Computed values

Crystal & Space group & Case & Theory & Remark & K$_0$ [GPa] & measured \\
\hline
hafnium nitride HfN & Fm$\bar{3}$m & on the lattice of TiN & DFT (PBE) & - & 555 & unstrained HfN (rock salt, Fm-3m): bulk modulus = 306 GPa (from single-crystal elastic constants) \\
β-SeSn & - & - & rev-vdW-DF2 & - & 36 & SeSn (GeS-type orthorhombic (Phase I), Pnma): bulk modulus = 39.8 GPa (powder, 300 K, EOS fit to synchrotron XRD P-V data) \\
C$_5$Si$_4$V & R3m & - & PET-OMat-S (machine-learned potential) & - & 203 & - \\
Zn3SeTe2 & P-3m1 & - & PET-OMAD-S (machine-learned potential) & - & 65 & - \\
tantalum sulfide TaS$_2$ & P$\bar{3}$m1 & on the lattice of HfS2 & DFT-LDA & - & 28 & - \\
TiWAl6 & Cmmm & - & EAM (force field) & doubtful: it relaxed to a cell whose proportions differ from the given one's by over 8% & 92 & - \\
C$_4$GeSi$_3$Sn$_2$ & R3m & - & MACE-MPA-0 (machine-learned potential) & - & 136 & - \\
Y-Mo-Pt compound YMoPt$_2$ & Amm2 & - & SevenNet-0 (machine-learned potential) & doubtful: it relaxed to a cell whose proportions differ from the given one's by over 8% & 162 & - \\